formula  space group  case  theory  V/N [Å3/atom]  experimental value
RhSn2 intermetallic  No. 140  -  GGA-PBEsol  19.4  volume = 19.37 Å³/atom (diffraction)
Pt2AgAu5 intermetallic  No. 139  -  r²SCAN  16.9  -
strontium palladium arsenide (Sr3PdAs4)  No. 71  +1.2% biaxial strain in the (001) plane  HSE12s  27.6  -
TaAu intermetallic  No. 59  -  GGA-PBEsol  17.2  -
LaScCN2O2  No. 156  -  r²SCAN  14.2  -
tantalum nickel arsenide (TaNiAs)  No. 194  -  HSE12s  14.2  -
TiTaNi2Al4 intermetallic  No. 25  -3% uniaxial strain along [001]  optPBE-vdW  14.6  -
HfIr intermetallic  No. 65  -  HSE  17.3  -
FeAsTe  No. 14  -  PET-OMat-S (machine-learned potential)  18.1  -
Zr4Se7S  Cm  -  rVV10  26.1  -
ScCu2Ga  P4/mmm  -  HSE12  15.5  ScCu2Ga (Fm-3m): volume = 14.59 Å³/atom (diffraction)
Ta4Pd intermetallic  No. 69  -  HSE  17.4  -
SrPb5Te6  C2/m  at 4.5 GPa  optB88-vdW  33.4  -
Cu3Al5 intermetallic  No. 187  -  optB86b-vdW  14.3  -
TaRhCoZn  I-4m2  at 20 GPa  GGA-PBEsol  12.5  -
Pd2Cl5F3  Cm  -2.4% biaxial strain in the (001) plane  WC  18.2  -